At the MACE-MPA-0 (machine-learned potential) level, orthorhombic CdIn2Se2Te2 [No. 40] shows a volume of 34.1 Å³/atom.

According to PET-OMAD-S (machine-learned potential), orthorhombic TiSO5 [No. 62] ((001) biaxial strain, ε = +1.6%) has a volume of 14.0 Å³/atom. When unstrained TiSO5 (Pnma) is measured, the volume is 12.95 Å³/atom (298 K, diffraction).

At the PET-MAD-S 1.6 (machine-learned potential) level, FeB-type TiSi [Pnma] shows a volume of 14.8 Å³/atom.

According to DFT (PBE), hexagonal Mg2ZnO3 [No. 187] ((0001) biaxial strain, ε = -1%) has a volume of 11.4 Å³/atom.